Simulation summary

| formula | space group | system | method | volume [Å³/atom] | experiment |
|---|---|---|---|---|---|
| Sn$_{5}$Pb$_{4}$Si$_{3}$ | P3m1, #156 | 1 GPa | DFT-r2SCAN | 32.3 | - |
| HfWO5 | C2/m | +0.5% uniaxial strain along [001] | AM05 | 14.1 | - |
| Ba3CaTe2Se2 | Ima2 | - | DFT-PBEsol | 35.8 | - |
| strontium orthoplumbate | P2$_{1}$/c, #14 | - | DFT-r2SCAN | 17.2 | Sr2PbO4 (Pbam): volume 15.47 Å³/atom (diffraction) |
| ScCrW$_{4}$ | Cm, #8 | - | DFT-r2SCAN | 15.8 | - |
| Pd$_{5}$Sn | Pmmn, #59 | - | DFT-r2SCAN | 15.6 | - |
| MgAg$_{2}$GeSe$_{4}$ | C2, #5 | - | DFT-HSE06 | 26.0 | - |
| Mo$_{3}$IrPtAl$_{3}$ | P3, #143 | ordering with P3 symmetry, 50% of pairs unlike | DFT-r2SCAN | 15.0 | - |
| In$_{6}$GaAs$_{6}$Sb | R3m, #160 | +1.2% (0001) biaxial strain | BEEF-vdW | 30.9 | - |
| Au$_{7}$Cu | I4/mmm, #139 | - | vdW-DF3-opt2 | 16.8 | - |
| Sn$_{4}$SiC$_{3}$ | P$\bar{6}$m2, #187 | - | rev-vdW-DF2 | 20.4 | - |
| LaHfAgN | Cmcm | - | DFT-PBEsol | 18.6 | - |
| SrCu$_{2}$O$_{2}$ | I4$_{1}$/amd, #141 | +1% (100) biaxial strain | MACE-MPA-0 (machine-learned potential) | 15.2 | - |
| C$_{6}$H$_{10}$Cl$_{4}$N$_{4}$Pd | P$\bar{1}$, #2 | - | r2SCAN+rVV10 | 12.1 | - |
| Cr$_{2}$InC | R3m, #160 | - | MACE-MPA-0 (machine-learned potential) | 12.7 | - |
| ScPt6Ag | P4/mmm | - | DFT-HSE06 | 15.6 | - |
| Rh$_{4}$Zn$_{3}$As | I4/mmm, #139 | - | PET-MAD-S 1.6 (machine-learned potential) | 13.5 | - |
| In$_{4}$Al$_{2}$N$_{3}$P$_{3}$ | P3m1, #156 | - | DFT-r2SCAN | 18.6 | - |
| SrAg$_{2}$SnSe$_{4}$ | I$\bar{4}$2m, #121 | - | PET-OMat-S (machine-learned potential) | 27.8 | - |
| C$_{7}$H$_{4}$Br$_{2}$Se | P2$_{1}$/m, #11 | - | rVV10 | 14.2 | - |
| InAlPAs | I41md | - | PBEsol+D3 | 19.3 | - |
| SiS2 | C2/c | - | DFT-PBEsol | 21.3 | SiS2 (I-42d): volume 21.34 Å³/atom (diffraction) |
| Fe$_{3}$Al$_{2}$ | Fdd2, #43 | -0.8% (010) biaxial strain | PET-OMat-S (machine-learned potential) | 12.3 | - |
| SrZrN$_{2}$ | I$\bar{4}$2d, #122 | 3 GPa | DFT-HSE06 | 17.1 | - |